Calculated properties

Cu3AgBr4Cl4 (space group C2/m, No. 12) by DFT-LDA => total magnetic moment per atom 0.00 μB per atom
Sn2CSi (space group R3m, No. 160) by PET-OMAD-S (machine-learned potential) => lowest optical phonon frequency at Γ (imaginary shown as negative) -53.48 cm-1
Sc2ZrIn (space group Pmm2, No. 25) by r2SCAN meta-GGA => E_form -0.27 eV atom⁻¹
InSb by DFT-LDA => average volume per atom 33.8 Å³/atom; vs lab value: volume = 33.85 Å³/atom (diffraction)
HgPbTeSe (space group Pmm2, No. 25) by r2SCAN meta-GGA => average volume per atom 37.8 Å³/atom
Cd5Sn3Se8 (space group R-3m, No. 166), -1.5% biaxial strain in the (0001) plane by optPBE-vdW => calculated bandgap energy 0.00 eV
YAuAgMg (space group F-43m, No. 216) by DFT (PBEsol) => lowest optical phonon frequency at Γ (imaginary shown as negative) 66.61 cm-1, electron mean free path (EMFP) at room temperature 5.187 nm
In2BNP2 (space group Cm, No. 8), -2.25% uniaxial strain along [001], other dimensions held by HSE06 hybrid DFT => calculated bandgap energy 0.54 eV
Ni2AuSn (space group Fm-3m) by LDA (VWN) => calculated bandgap energy 0.00 eV
Pb3Si4Ge7 (space group R3m) by MS1 => DOS within ~0.4 eV of E_F 0.143 states/eV per atom
WRuAg2 (space group Cmcm, No. 63) by r2SCAN meta-GGA (remark: without LO-TO splitting) => ω_max(Γ) 252 cm-1
HfNbC2 (space group P4/mmm, No. 123) by DFT (PBEsol) => Debye temperature derived from elastic moduli 643.3 K
MnPtCu2 (space group I4/mmm, No. 139) by DFT (PBEsol) => bulk modulus K 182 GPa
K2NiF4-type Ca2SiO4, +2.4% uniaxial strain along [110] by r²SCAN+D4 (remark: without LO-TO splitting) => ω_max(Γ) 724 cm-1
InAl3P4 (space group P-4m2) by SCAN+rVV10 => average volume per atom 21.5 Å³/atom
MgZnO2 (space group P63mc), at 3 GPa by r2SCAN meta-GGA => directionally averaged lattice thermal conductivity κ_L at room temperature 39.08 W m-1 K-1, in-plane (⊥ c) lattice thermal conductivity at room temperature 45.56 W m-1 K-1, lattice thermal conductivity in the c direction at room temperature 26.09 W m-1 K-1, lattice thermal conductivity (κ_xx + κ_yy + κ_zz)/3 at room temperature with one isotope per element 42.82 W m-1 K-1
InGa3As4 (space group P3m1, No. 156) by DFT (PBEsol) (remark: without LO-TO splitting) => ω_max(Γ) 261 cm-1
AgGaP2Se5S (space group P1, No. 1) by rVV10 => lowest optical phonon frequency at Γ (imaginary shown as negative) 27.75 cm-1
KNaCaSn (space group F-43m) by PET-MAD-S 1.6 (machine-learned potential) => average volume per atom 30.3 Å³/atom
In4Se3S (space group R3m, No. 160) by r²SCAN+D3(BJ) => average electron effective mass 0.14 m₀
GaAl4As5 (space group I-4m2) by r2SCAN meta-GGA => average volume per atom 22.9 Å³/atom
Cd3Hg2S5 (space group R3m) by r2SCAN meta-GGA => average volume per atom 25.6 Å³/atom
LaYCdZn (space group P4mm, No. 99) by HSE06 hybrid DFT => calculated bandgap energy 0.00 eV
CsAlSi (space group P-6m2, No. 187), on the lattice of RbAlSi by HSE06 hybrid DFT => calculated bandgap energy 0.45 eV
Nb2TiSiC4 (space group P3m1, No. 156) by PET-OMAD-S (machine-learned potential) => C44 51.99 GPa, ν_H 0.339, polycrystalline longitudinal elastic wave velocity v_l 7.423 km s⁻¹, polycrystalline shear wave velocity 3.667 km s⁻¹, Debye temperature derived from elastic moduli 523.5 K
MoWTi2Si2Ge6 (space group C2, No. 5) by r²SCAN+SOC => E_form -0.20 eV atom⁻¹
KLi2SbS4 (space group I-42m), +1.5% shear strain between [110] and [001] by HSE06 hybrid DFT => calculated bandgap energy 3.30 eV
BeHg2ZnTe4 (space group R3m, No. 160) by MACE-MPA-0 (machine-learned potential) => lowest optical phonon frequency at Γ (imaginary shown as negative) 20.91 cm-1
TlPbTeI (space group R3m, No. 160) by MGGAC => average electron effective mass 0.54 m₀
Sb2Se2S (space group C2/m) by r²SCAN+rVV10 (remark: doubtful: the gap is so narrow that the bands may be crossed or inverted) => calculated bandgap energy 0.12 eV; vs lab value: Sb2Se2S (alloy, Pnma): band gap = 1.25 eV (nanostructure, optical absorption)
Ga2AsSb (space group P-4m2, No. 115), +1.5% biaxial strain in the (001) plane by DFT (PBEsol) => calculated bandgap energy 0.00 eV; vs lab value: unstrained GaAs0.5Sb0.5 (alloy, F-43m): band gap = 0.81 eV
KNa2Cu3P2 (space group R-3m, No. 166) by r2SCAN meta-GGA (remark: without LO-TO splitting) => ω_max(Γ) 386 cm-1